Simulation summary

[DFT-PBEsol] ZrVTi2Si4 in Cmmm: volume per atom = 15 A^3/atom
[DFT-PBEsol] vacancy-ordered double perovskite cesium tellurium chloride, under biaxial strain of -1% in the (001) plane (remark: doubtful): direction-averaged hole mass mh (harmonic mean) = 1.938 m₀
[DFT-PBEsol] BaSr2Sn3O9 in No. 123, under biaxial strain of +0.8% in the (001) plane: lattice strain perpendicular to the (001) planes = -0.430 %
[DFT (r2SCAN)] Sr2HfGeO6 in No. 225, at the lattice parameters of Sr2HfSnO6 (remark: doubtful): direction-averaged hole mass mh (harmonic mean) = 1.245 m₀
[DFT (LDA)] Cs2InBiF6 in Fm-3m: theoretical Eg = 1.4 eV
[SevenNet-0 (machine-learned potential)] WO3 in P4/nmm (remark: without LO-TO splitting): highest phonon wavenumber at q = 0 (without LO–TO splitting) = 955 cm^-1
[DFT (r2SCAN)] CdIn2GeO6 in P-6m2, on the lattice of CuIn2GeO6: average nearest-neighbour interatomic distance = 1.942 Å, average of the 5 shortest interatomic distances from the Cd site = 2.087 Å
[optB88-vdW] TiNiGeSi in Pmn21: E_f = -0.3 eV per atom
[DFT (LDA)] InGa5N6 in No. 157, under biaxial strain of +2% in the (10-10) plane: theoretical minimum direct band gap = 1.200 eV
[DFT (r2SCAN)] Rb2V3O8 in No. 100: net magnetization = 0.1 Bohr magnetons per atom
[DFT-PBEsol] zinc-blende cadmium telluride in No. 216, +1.2% [001] uniaxial strain: volume per atom = 34 A^3/atom; vs experiment: unstrained CdTe (F-43m): volume = 34.01 Å³/atom (diffraction)
[DFT-PBEsol] Ta3Zn in No. 25, at the lattice parameters of Hf3Zn: average nearest-neighbour interatomic distance = 2.964 Å, average of the 12 shortest interatomic distances from the Ta site = 3.032 Å
[DFT (LDA)] ScCoSi in No. 62: unit-cell parameter a = 6.361 Å, lattice parameter b = 3.936 Å, cell length c = 6.623 Å, crystal density = 5.287 g/cm^3, average nearest-neighbour interatomic distance = 2.404 Å; vs experiment: a = 6.401 Å (powder, Guinier X-ray diffraction, on the paper's own axes)
[DFT-PBE] Zr5Fe2B2C5 in Cmmm: unit-cell parameter a = 7.628 Å, lattice parameter b = 13.25 Å, cell length c = 3.335 Å
[optB88-vdW] wurtzite gallium nitride in No. 186, ε = +2.4% along [1-100], all other strain components zero: lowest zone-center optical phonon frequency (negative if imaginary) = 125.3 cm^-1
[SevenNet-l3i5+D3(BJ) (machine-learned potential)] CaZrO3 in P3m1, +2% biaxial strain in the (0001) plane, other dimensions held (remark: without LO-TO splitting): highest phonon wavenumber at q = 0 (without LO–TO splitting) = 619 cm^-1
[DFT-PBE] In4SbBi3 in No. 38, ε = +1.6% along [010], all other strain components zero: density of states N(E) averaged over approximately EF ± 0.2 eV = 0.304 states/eV per atom
[DFT-PBEsol] In3Ga2As2Sb3 in No. 8: unit-cell parameter a = 14.53 Å, lattice parameter b = 4.366 Å, cell length c = 10.70 Å, crystal density = 5.637 g/cm^3, average nearest-neighbour interatomic distance = 2.591 Å, lattice angle β of the conventional cell = 119.8 deg
[DFT-PBE] wurtzite copper(I) iodide: volume per atom = 28 A^3/atom; vs experiment: volume = 28.51 Å³/atom (diffraction)
[GFN1-xTB (tight binding)] Si4Ge3Sn in Pm, +1.5% biaxial strain in the (100) plane: strain-induced change in total energy = 5.035 meV per atom, mean biaxial stress (tension positive) = 2.221 GPa
[MACE-MPA-0 (machine-learned potential)] zinc-blende indium antimonide, ε = +2% along [110], all other strain components zero: strain-induced change in total energy = 3.009 meV per atom, uniaxial stress (tension positive) = 1.316 GPa
[DFT (r2SCAN)] NbMoN2 in No. 164, pressure: 5 GPa: density of states N(E) averaged over approximately EF ± 0.2 eV = 0.386 states/eV per atom, avg. Fermi velocity vF = 6.219 10⁵ m/s
[DFT (r2SCAN)] ordered Ge0.75Si0.25O2 in No. 10: d_min(Si–first shell) = 1.790 Å, maximum distance from Si to its first-shell neighbors = 1.815 Å
[DFT (r2SCAN)] TaNbO5 in No. 8: d_min(Ta–first shell) = 1.844 Å, maximum distance from Ta to its first-shell neighbors = 2.176 Å
[DFT-PBE] Mo2CoNiP2 in No. 189, under biaxial strain of +1% in the (0001) plane: volume per atom = 12 A^3/atom
[RPBE] Fe4Co3Ni in No. 123, P4/mmm ordered phase, 33% dissimilar pairs: density of states N(E) averaged over approximately EF ± 0.4 eV = 0.881 states/eV per atom, spin polarization P close to the Fermi level = -65.67 %, largest local magnetic moment (spin contribution) = 2.802 μB
[DFT-PBEsol] La2TiRuO6 in No. 123: volume per atom = 12 A^3/atom
[HSE06@PBE] ordered GeS0.125Se0.875 in No. 8, ε = -2.25% along [010], all other strain components zero: theoretical Eg = 1.1 eV
[DFT-PBEsol] Zr4Ni4GeSi3 in No. 6: volume per atom = 15 A^3/atom
[DFT-PBEsol] hexagonal lithium peroxide, +1% [11-20] uniaxial strain: unit-cell parameter a = 3.125 Å, cell length c = 7.555 Å, crystal density = 2.368 g/cm^3, average nearest-neighbour interatomic distance = 1.784 Å, d_min(O–first shell) = 1.531 Å, maximum distance from O to its first-shell neighbors = 1.531 Å; vs experiment: unstrained LiO (P63/mmc): density = 2.297 g/cm³; unstrained LiO (P63/mmc): a = 3.183, c = 7.726 Å (diffraction)
[DFT (LDA)] WCrO6 in P21/m: conduction-band effective mass = 1.12 m₀
[DFT-PBE] CrFeNi2 in Pmmm, +0.8% biaxial strain in the (001) plane: theoretical Eg = 0.0 eV